First-principles data

We ran GGA-PBEsol on BaReO3 (P63mc) (+2% biaxial strain in the (0001) plane) and found that its average volume per atom is 15.9 Å³ per atom.
When BiSbTe₂ (P3m1, trigonal) (biaxially strained by -3.6% in the (0001) plane) is calculated with MACE-MPA-0+D3(BJ) (machine-learned potential), the average volume per atom is 31.7 Å³ per atom.
When Mn₃Fe₈Co (R32, rhombohedral) (uniaxial strain ε = -1.5% along [11̄00]) is calculated with GGA-PBEsol, the average volume per atom is 9.8 Å³ per atom.
When anatase (titanium(IV) oxide) is calculated with GGA-PBEsol, the average volume per atom is 11.3 Å³ per atom. As measured, it has a volume of 11.35 Å³/atom (298 K, diffraction).
When GaAl₃PSb₃ (Cm, monoclinic) is calculated with PET-MAD-S 1.6 (machine-learned potential), the average volume per atom is 26.9 Å³ per atom.
We ran rVV10 on GeCr₂SiTe₆ (R3, rhombohedral) and found that its average volume per atom is 28.7 Å³ per atom.
We ran GGA-PBEsol on TaNb₂Ru₉ (P3̄m1, trigonal) (biaxially strained by -2.4% in the (101̄0) plane) and found that its average volume per atom is 13.9 Å³ per atom.
When Cu₃TaTe₄ (copper tantalum telluride) (P4̄3m, cubic) is calculated with PET-OMAD-S (machine-learned potential), the average volume per atom is 25.2 Å³ per atom.